DFT results

When trigonal SnW2Se4Te2 [P3m1, No. 156] is calculated with rVV10, the formation energy per atom is -0.24 eV per atom. When Ga3N2As [R32] is calculated with rVV10, the formation energy per atom is -0.04 eV per atom. We ran DFT-PBEsol on cubic Pd3Sn [Fm-3m, No. 225] (constrained to the Ni3Sn lattice) and found that its mean distance to the closest neighbouring atom is 2.532 angstrom and its avg. NN distance at the Pd site (8 neighbors) is 2.532 angstrom. We ran DFT-PBEsol on tetragonal Sc4Pd4SnPb [P4/mnc, No. 128] and found that its electronic DOS in a window of about ±0.4 eV centered on the Fermi energy is 0.516 states/eV per atom and its E − E(P4/m ordering) is 0.663 meV/atom. When tetragonal CaCuOSe [P4/nmm, No. 129] is calculated with DFT-PBEsol, the formation energy per atom is -1.15 eV per atom. We ran DFT-PBEsol on tetragonal TiCoCu [I4mm, No. 107] (+2.4% equibiaxial strain in (001)) and found that its electronic DOS in a window of about ±0.2 eV centered on the Fermi energy is 0.797 states/eV per atom, its average Fermi velocity is 2.018 10⁵ m/s, its degree of spin polarisation around E_F is -16.68 %, its largest local magnetic moment (spin contribution) is 0.538 μ_B and its mean in-plane stress (negative in compression) is 5.740 GPa. We ran DFT-PBEsol on monoclinic TiCo2Al5 [P2/m, No. 10] and found that its Debye temperature from elastic constants is 505.6 K. We ran optB86b-vdW on trigonal Nb2Ta3Mo4 [P-3m1, No. 164] (remark: doubtful: it includes the strain energy of another functional's geometry) and found that its formation energy per atom is -0.15 eV per atom. We ran rev-vdW-DF2 on rhombohedral CuN2 [R-3m, No. 166] (constrained to the CuO2 lattice) (remark: without LO-TO splitting) and found that its highest Γ-point phonon frequency is 548 1/cm. We ran PET-MAD-S 1.6+D3(BJ) (machine-learned potential) on monoclinic C6Br6 [P21/c, No. 14] (constrained to the C6Cl6 lattice) and found that its compression modulus is 35 GPa. When monoclinic SnGe2Si3N8 [Cc, No. 9] is calculated with GAM, the average ε_∞ is 4.611 and the mean long-wavelength refractive index is 2.147. Experiment gives C16H12N2O8PtS4 (P-1) at ambient pressure a volume of 11.49 Å³/atom (173 K, diffraction). We ran r2SCAN+rVV10 on triclinic C16H12N2O8PtS4 [P-1, No. 2] (external pressure of 8 GPa) and found that its volume is 8.9 Å³/atom.